First-principles data

| compound | symmetry | case | functional | remark | result | measured |
|---|---|---|---|---|---|---|
| VMn | Pm-3m | - | SevenNet-l3i5 (machine-learned potential) | - | shear modulus (Hill average) 48.92 GPa; Young's modulus (Hill average) 137.2 GPa; elastic constant C11 297.9 GPa; elastic constant C12 202.6 GPa; elastic constant C44 49.77 GPa; Poisson's ratio (Hill average) 0.402 | - |
| Ta3WC2N2 | #8 | - | DFT-PBE | - | lattice constant a 12.61 Å; lattice constant b 2.971 Å; lattice constant c 5.149 Å; density 14.68 g/cm³; mean distance to the nearest neighbour 2.218 Å; β of the conventional cell 114.0 ° | - |
| ordered Hf1.5Ti0.5N | #9 | - | DFT-PBE | - | formation energy -1.24 eV/atom | - |
| V2Co3Cu3 | C2/m | -4.5% uniaxial strain along [001], other dimensions held | DFT-PBEsol | doubtful | energy relative to the unstrained cell 24.46 meV/atom; uniaxial stress, positive in tension -14.89 GPa | - |
| Li2MnV3O8 | #186 | - | DFT-r2SCAN | doubtful: it includes the strain energy of another functional's geometry | formation energy -2.52 eV/atom | - |
| La2LuAlO6 | C2/m | +1.6% uniaxial strain along [001] | PBE+D3 | - | electron effective mass 0.88 m_e | - |
| Ca4CI4 | #139 | - | DFT-PBE | - | formation energy -1.11 eV/atom | - |
| smithsonite (zinc(II) carbonate) | - | ε_[0001] = -2.4%, uniaxial | AM05 | - | energy relative to the unstrained cell 1.825 meV/atom; uniaxial stress, positive in tension -2.614 GPa | - |
| Sn3PtTe8 | #12 | - | r2SCAN+rVV10 | - | density of states within about 0.4 eV of the Fermi level 0.451 states/eV per atom | - |
| cotunnite HfO2 | Pnma | at 1.5 GPa | DFT-PBE | - | static dielectric constant 27.6 | HfO2 (phase not stated) at ambient pressure: static permittivity = 21 (approximate value) |
| RbCdSb | #129 | biaxially strained by +1.2% in the (001) plane | rSCAN | - | volume 35.2 Å³/atom | - |
| VW2MoS8 | #187 | - | PBE+D3(BJ) | - | volume 17.1 Å³/atom | - |
| AuAgGa2 | #225 | in the AuScGa2 lattice | DFT-PBE | - | mean distance to the nearest neighbour 2.856 Å; mean distance from the Ag site to its 8 nearest neighbours 2.856 Å | - |
| Hf3Mo3C2N4 | #164 | - | r2SCAN+D3(BJ)-ATM | - | volume 11.3 Å³/atom | - |
| BaCu3O4 | Cmmm | - | DFT (LDA) | - | density of states within about 0.2 eV of the Fermi level 0.377 states/eV per atom | - |
| ordered W0.5Mo0.5N | #26 | - | SevenNet-l3i5 (machine-learned potential) | - | lowest optical phonon at the zone centre (negative if imaginary) 72.27 cm⁻¹ | - |
| NbSeS | - | 2D form, in the MoSeS lattice | DFT-PBEsol | doubtful | work function 5.46 eV | - |
| Y2InN3 | #12 | - | rev-vdW-DF2 | doubtful | electron effective mass 0.19 m_e | - |
| HfNbO4 | #14 | - | SevenNet-0 (machine-learned potential) | - | volume 12.6 Å³/atom | - |
| AuIn4 | #68 | biaxially strained by -1.5% in the (001) plane | DFT-PBE | - | density of states within about 0.2 eV of the Fermi level 0.410 states/eV per atom; energy relative to the unstrained cell 2.763 meV/atom; mean in-plane stress, positive in tension -1.134 GPa | - |
| ordered Ge0.25Si0.75 | #42 | ε_[001] = -1%, uniaxial | DFT-PBEsol | - | longest distance from Ge to its first shell of neighbours 2.431 Å; mean transverse strain 0.320 % | - |
| MgVPBr | #123 | - | revPBE | doubtful | density of states within about 0.4 eV of the Fermi level 0.640 states/eV per atom | - |
| Co4NiSn10 | #139 | - | SevenNet-l3i5 (machine-learned potential) | - | bulk modulus 77 GPa | - |
| VSnS3Se | #156 | under +2.4% shear between [11-20] and [1-100] | PBE+D3(BJ) | - | spin polarisation near the Fermi level 87.97 %; largest spin moment on one atom 1.151 μB; energy relative to the unstrained cell 1.667 meV/atom; shear stress 1.049 GPa | - |
| Cd2Zn3S4Se | #160 | - | DFT-HSE06 | - | calculated smallest direct gap 2.345 eV | - |
| AlScO3 | #156 | under 4.5 GPa pressure | DFT-r2SCAN | - | volume 10.7 Å³/atom | AlScO3 (Pnma) at ambient pressure: volume = 9.30 Å³/atom (283 K, diffraction) |
| GeBi2Sb2Te7 | #164 | biaxially strained by +1% in the (0001) plane | rev-vdW-DF2 | - | calculated band gap 0.21 eV | - |
| Hg4SeTe2S | #39 | - | PET-OMAD-S+D3(BJ) (machine-learned potential) | - | highest zone-centre vibration of the computed cell 264.3 cm⁻¹; energy relative to the Pm order with 46% unlike pairs -0.155 meV/atom | - |
| Pt2Pd2GeSi3 | Pm | - | DFT-PBE | - | volume 15.6 Å³/atom | - |
| NbWMo3 | #42 | +2% (001) biaxial strain, out-of-plane dimension fixed | MACE-MPA-0 (machine-learned potential) | - | energy relative to the unstrained cell 24.92 meV/atom; mean in-plane stress, positive in tension 11.54 GPa | - |
| ordered Mg0.5Zn0.5O | #65 | relaxed from Cmmm structure 1 | DFT-HSE06 | - | calculated band gap 3.63 eV | Mg0.5Zn0.5O (alloy): band gap = 4.5 eV (film, metastable solid solution) |
| WMoS4 | P-6m2 | -1% biaxial strain in the (0001) plane | PBE+D3(BJ) | - | lattice constant a 3.119 Å; lattice constant c 12.14 Å; density 6.626 g/cm³; mean distance to the nearest neighbour 2.397 Å; shortest distance from W to its first shell of neighbours 2.401 Å; longest distance from W to its first shell of neighbours 2.401 Å | - |